Simulation summary

Co2Cu2Ni (P-1), P-1 order with 50% unlike pairs by optPBE-vdW -> net spin moment 0.68 Bohr magnetons per atom
orthorhombic PW, -0.75% axial strain in the [010] direction by DFT-r2SCAN -> mean density of states in a window of roughly ±0.2 eV centred on E$_F$ 0.367 states/eV per atom, energy relative to the unstrained structure 0.751 meV/atom, uniaxial stress (+ tensile, − compressive) -2.103 GPa
indium thallium chloride (InTlCl$_6$) (R-3) by SevenNet-0 (machine-learned potential) -> G$_{Hill}$ 11.73 GPa, Hill-averaged Young's modulus 27.08 GPa, c$_{11}$ 23.49 GPa, c$_{12}$ 0.21 GPa, c$_{13}$ 10.37 GPa, c$_{33}$ 40.37 GPa
intermetallic Au$_3$Ag$_7$ (C2/m) by mBEEF -> mean density of states in a window of roughly ±0.2 eV centred on E$_F$ 0.252 states/eV per atom
barium aluminum niobium oxide (Ba$_2$AlNbO$_6$) (Fm-3m), (111) plane strained biaxially by +2% by DFT-PBEsol -> energy relative to the unstrained structure 11.04 meV/atom, mean biaxial stress (tension positive) 7.189 GPa
ordered In$_{0.6}$Al$_{0.4}$P$_{0.8}$Sb$_{0.2}$ (R3m) by r²SCAN+D3(BJ) (remark: doubtful: it includes the strain energy of another functional's geometry) -> formation enthalpy -0.36 eV/atom
intermetallic Pt$_2$In (P6$_3$/mmc), under an applied pressure of 15 GPa by r²SCAN+SOC -> volume 15.8 Å³ per atom
CsLaSn2O6 (P4/mmm), -1.5% uniaxial strain along [001], other dimensions held by DFT-r2SCAN -> electron effective mass 0.22 m0
Y4HfZr3O14 (R-3m) by DFT-PBEsol -> formation enthalpy -3.58 eV/atom
HfTiNbPb (P4mm) by N12 -> c$_{13}$ 88.90 GPa, c$_{33}$ 162.5 GPa, c$_{44}$ 61.43 GPa, Poisson's ratio (Voigt–Reuss–Hill average) 0.322, isotropic aggregate V$_P$ 4.080 km s⁻¹, polycrystalline transverse sound velocity 2.092 km s⁻¹
tin hafnium fluoride (Sn$_2$HfF$_8$) (C2/m) by rev-vdW-DF2 -> formation enthalpy -3.08 eV/atom
barium hafnium selenide (Ba$_2$HfSe$_4$) (P2$_1$/m), sheared by +3.38% between the [100] and [010] axes by DFT-HSE06 -> electron effective mass 0.61 m0
monoclinic ZrO2 (P21/c) by mBJ -> theoretical direct gap E$_g$,dir 4.749 eV [experimental value: smallest direct gap 5.3 eV (monoclinic, electron energy loss spectroscopy)]
LaLuP2 (P4/mmm) by r²SCAN-L -> formation enthalpy -1.65 eV/atom
intermetallic BaPdMnGa (R3m) by TPSS -> net spin moment 0.94 Bohr magnetons per atom
In6AlSb7 (R3m), -2% uniaxial strain along [0001] by PBEsol+D3 -> volume 33.4 Å³ per atom
intermetallic Pt$_5$Ti$_2$Al$_7$ (Cmmm) by PET-OMat-S (machine-learned potential) -> incompressibility 160 GPa
intermetallic RuCo$_3$Ni$_3$ (R3m) by DFT-PBEsol -> volume 10.9 Å³ per atom
intermetallic Fe$_3$Co$_3$Pd$_2$ (P4mm), under an applied pressure of 9 GPa by TM -> theoretical E$_g$ 0.00 eV
intermetallic Pd$_2$Pb (P6$_3$/mmc) by r²SCAN-L -> mean density of states in a window of roughly ±0.2 eV centred on E$_F$ 0.523 states/eV per atom
CH$_6$N$_4$O$_4$ (P2$_1$/c) by PBEsol+D3 -> volume 8.0 Å³ per atom [experimental value: volume 9.09 Å³/atom (296 K, diffraction)]
intermetallic IrPd$_2$ (I4/mmm) by RPA@PBEsol (remark: doubtful: it includes the strain energy of another functional's geometry) -> formation enthalpy 0.11 eV/atom
intermetallic Ta$_2$MoOs (Fm-3m), (111) plane strained biaxially by +1.5% by PBEsol+DMFT -> maximum dynamically screened moment of a d shell in the paramagnetic state 0.050 μB, largest instantaneous d-shell magnetic moment 1.660 μB, quasiparticle mass renormalization 1.027
intermetallic La$_3$Mg$_4$Lu (P4/mmm), (001) plane strained biaxially by +1.5% by DFT-PBEsol -> theoretical E$_g$ 0.00 eV